{"formula": "CaHf4Se8", "sg": "R-3m", "xc": "r2SCAN+rVV10", "volume [A^3/atom]": 25}
{"formula": "Hg2Cd2ZnSe5 (100) surface", "sg": "I-4m2", "xc": "r²SCAN", "E_surf [J/m²]": 0.3}
{"formula": "Ag2InGaS4", "sg": "I-4", "xc": "HSE06", "enthalpy of formation [eV/atom]": -0.6}
{"formula": "CaMoO4 (calcium molybdate)", "sg": "C2/m", "xc": "HSE06", "computed band gap [eV]": 5.7, "expt.": "CaMoO4 (I41/a): band gap 3.87 eV (powder, optical band gap)"}
{"formula": "HfGeSe3", "sg": "Pnma", "xc": "HSE06", "computed band gap [eV]": 1.3}
{"formula": "Ag2HgSnSe3S", "sg": "P1", "xc": "r2SCAN+rVV10", "crystallographic density Dx [g/cm^3]": 6.38, "ΔE vs. competing phases [meV atom⁻¹]": 15, "cohesive energy Ec [eV/atom]": 2.99}
{"formula": "Si2(CN2)N2", "sg": "Aea2", "case": "(111) surface", "xc": "r²SCAN", "remark": "may be polar", "E_surf [J/m²]": 1.7}
{"formula": "NbMn2Pd9", "sg": "P4/mmm", "xc": "r²SCAN", "remark": "the magnetic order is undecided", "net magnetic moment μ [μB per atom]": 0.0}
{"formula": "Hf2Nb2C3 (0001) surface", "sg": "R-3m", "xc": "PBEsol", "work function φ [eV]": 4.6}
{"formula": "Cs2Cd3Te4", "sg": "Ibam", "xc": "HSE06", "computed direct band gap [eV]": 2.49, "bandgap calculated with spin–orbit coupling (SOC) [eV]": 2.24, "expt.": "band gap 2.45 eV (single crystal, direct, undoped)"}
{"formula": "Fe3GaSn2", "sg": "P6/mmm", "case": "(0001) surface", "xc": "RPBE", "hydrogen adsorption energy calculated with the RPBE functional [eV]": -0.758, "RPBE Ead(CO) [eV]": -1.66, "RPBE ΔΔE_ads (H − CO) [eV]": 0.90}
{"formula": "Si2BP", "sg": "I-42d", "xc": "r²SCAN", "enthalpy of formation [eV/atom]": -0.2}
{"formula": "HgBeS2", "sg": "I-42d", "xc": "the RPA on the rivals' mixture (on r2SCAN's orbitals)", "energy relative to the competing phase assemblage in the random-phase approximation [meV atom⁻¹]": 44}
{"formula": "Ca3Pd2Pb2", "sg": "Pbcm", "xc": "r²SCAN", "crystallographic density Dx [g/cm^3]": 6.92, "ΔE vs. competing phases [meV atom⁻¹]": -23, "cohesive energy Ec [eV/atom]": 3.60, "DOS(EF) [per eV per atom]": 0.40}
{"formula": "Nd(OH)2Cl", "sg": "P21/m", "xc": "r²SCAN", "remark": "4f moments left out", "net magnetic moment μ [μB per atom]": 0.0}
{"formula": "TiNb3N4", "sg": "Pm-3m", "xc": "r²SCAN", "enthalpy of formation [eV/atom]": -1.3}
{"formula": "ScZr2Bi", "sg": "Cmcm", "xc": "r2SCAN+rVV10, for its lowest face", "E_surf [J/m²]": 0.92, "Φ [eV]": 3.00}
{"formula": "double perovskite strontium magnesium tungstate", "sg": "I4/m", "xc": "an optimally tuned hybrid (PBE-based)", "tuned short-range exact-exchange mixing parameter [%]": 24.5, "spread of the Wannier function used for tuning [Å²]": 1.24}
{"formula": "Bi2O2(SO3)", "sg": "Aem2", "xc": "r2SCAN+rVV10", "net magnetic moment μ [μB per atom]": 0.0}
{"formula": "Y4CuTe3", "sg": "Cmmm", "xc": "r2SCAN+rVV10", "elastic shear modulus [GPa]": 30, "Young's modulus [GPa]": 78}
{"formula": "Sr3GeO5", "sg": "P4/ncc", "xc": "r²SCAN", "volume [A^3/atom]": 15}
{"formula": "FeAl (iron monoaluminide)", "sg": "P4/mmm", "case": "(110)-oriented surface", "xc": "r²SCAN", "remark": "on (110), next to Al and Fe", "r²SCAN barrier height ΔE‡ for dissociating adsorbed N2 [eV]": 1.54, "energy barrier for dissociating gaseous N2 on the surface (r²SCAN) [eV]": 1.29, "r2SCAN final-state (FS) energy of N2 split into neighbouring adsorbates [eV]": 0.05, "r2SCAN TS energy for N2 dissociation relative to the gas-phase molecule and clean surface [eV]": 1.289}
{"formula": "kesterite Ag2ZnSnTe4", "xc": "derived from HSE06, and from the study of doping limits (r2SCAN+rVV10, against HSE06's band edges)", "energy difference between the n-type and p-type doping limits [eV]": 0.63}
{"formula": "RbCuSe4", "sg": "P212121", "xc": "HSE06", "computed direct band gap [eV]": 1.91, "bandgap calculated with spin–orbit coupling (SOC) [eV]": 1.88}